Calculated properties

β-Sn3N4 (P63/m) by PET-OMat-S (machine-learned potential) → bulk modulus 110 GPa [lab value: Sn3N4 (γ, spinel, Fd-3m): bulk modulus = 149 GPa (equation of state)]
ScZnInO4 (No. 160) by DFT-LDA → bulk modulus 169 GPa
Ag2S (No. 63), -0.5% biaxial strain in the (001) plane by DFT (PBEsol) → volume 19.3 Å³ per atom [lab value: unstrained Ag2S (P21/c): volume = 17.97 Å³/atom (diffraction)]
Te (No. 221), +1.5% shear strain between [110] and [001] by DFT (PBE) → energy relative to the unstrained cell 0.164 meV/atom, shear stress 0.093 GPa
NaLiMg2F6 (No. 38), +2% biaxial strain in the (100) plane by r2SCAN meta-GGA → lattice constant a 7.197 Å, lattice constant b 2.997 Å, lattice constant c 9.794 Å, density 3.027 g/cm³, mean distance to the nearest neighbour 2.007 Å, shortest distance from Li to its first shell of neighbours 1.976 Å
ordered Sn0.125Si0.375Ge0.5 (No. 215), +2% biaxial strain in the (001) plane by DFT-LDA (remark: doubtful: the gap is so narrow that the bands may be crossed or inverted) → theoretical band gap 0.09 eV
hexagonal close-packed Rh, -0.5% uniaxial strain along [0001] by DFT (PBE) → density of states within about 0.2 eV of the Fermi level 1.740 states/eV per atom, energy relative to the unstrained cell 0.229 meV/atom, uniaxial stress, positive in tension -1.532 GPa
ordered Ge0.5Si2.5N4 (No. 82), +2% biaxial strain in the (110) plane by DFT (PBE) → mean in-plane stress, positive in tension 9.747 GPa